According to B3LYP, α-Cd3P2 [P42/nmc] has a lattice parameter a of 8.959 Å and a c of 12.640 Å. In the lab, it shows a = 8.77 Å (tP40).

According to r²SCAN, alpha-Zn2BaAs2 [Pnma, no. 62] has a lattice parameter a of 10.052 Å, a cell parameter along the b axis of 4.255 Å and a c of 10.892 Å. Measurements on it find a = 10.01, b = 4.246, c = 10.91 Å (diffraction, on the paper's own axes).

At the HSE level, Nb2Rb3AsSe11 [Cc, no. 9] shows a lattice parameter a of 15.292 Å, a cell parameter along the b axis of 13.819 Å, a c of 10.195 Å and a unit-cell angle β of 98.41 deg.

According to vdW-DF3-opt2, Bi4Pb7Se13 [C2/m, no. 12] has a lattice parameter a of 14.146 Å, a cell parameter along the b axis of 4.242 Å, a c of 23.646 Å and a unit-cell angle β of 96.80 deg. When Bi4Pb7Se13 (C2/m) is measured, a = 13.991, b = 4.262, c = 23.432 Å (300 K, on the paper's own axes).

According to r2SCANh, sulvanite-type NbCu3Se4 has a lattice parameter a of 5.673 Å. As measured, it has a = 5.654 Å (powder).

According to GGA-PBEsol, L21 AlMnCu2 has a lattice parameter a of 5.845 Å. Experiment gives it a = 5.912 Å (cubic).

According to GGA-PBE, Sb2O3 [Fd-3m, no. 227] has a lattice parameter a of 11.567 Å. Experiment gives Sb2O3 (Fd-3m) a = 11.16 Å (D6_1 (cubic), diffraction).

At the MS2 level, Cs3Sb2I9 [P-3m1, no. 164] shows a lattice parameter a of 8.523 Å and a c of 10.502 Å. Experiment gives it a = 8.435, c = 10.39 Å (diffraction).

According to BEEF-vdW, Nb2Tl4S11 [P-1, no. 2] has a lattice parameter a of 8.375 Å, a cell parameter along the b axis of 9.214 Å, a c of 13.645 Å, an angle between the b and c axes of 71.58 deg, a unit-cell angle β of 88.78 deg and an angle between the a and b axes of 84.84 deg.

At the r2SCAN+D4 level, D022 TaPd3 [I4/mmm] shows a lattice parameter a of 3.886 Å and a c of 7.989 Å. In the lab, it shows a = 3.89 Å (TiAl3 type (DO22)).

According to RPBE, ZnSm2BaO5 [Pnma, no. 62] has a lattice parameter a of 12.771 Å, a cell parameter along the b axis of 5.902 Å and a c of 7.364 Å. In experiments on it, a = 12.588, b = 5.812, c = 7.204 Å (powder X-ray Rietveld refinement, on the paper's own axes).

At the PBE0 level, tetragonal Na3PS4 shows a lattice parameter a of 6.967 Å and a c of 7.114 Å. When it is measured, a = 6.954, c = 7.088 Å (298 K, powder XRD).

At the HSE level, rock-salt KBr [Fm-3m, no. 225] shows a lattice parameter a of 6.664 Å. As measured, it has a = 6.58 Å (rock-salt, powder X-ray diffraction).

According to LAK, Ta2K3AsS11 [Cc, no. 9] has a lattice parameter a of 14.474 Å, a cell parameter along the b axis of 12.654 Å, a c of 9.704 Å and a unit-cell angle β of 100.46 deg.

At the MS2 level, InSb2S4Cl [C2/m, no. 12] shows a lattice parameter a of 20.250 Å, a cell parameter along the b axis of 3.855 Å, a c of 11.726 Å and a unit-cell angle β of 119.58 deg. In experiments on it, a = 19.877, b = 3.852, c = 11.484 Å (293 K, X-ray diffraction, on the paper's own axes).

At the GGA-PBE level, tetragonal BaO2 shows a lattice parameter a of 3.836 Å and a c of 6.923 Å. In the lab, it shows a = 3.79 Å (C11).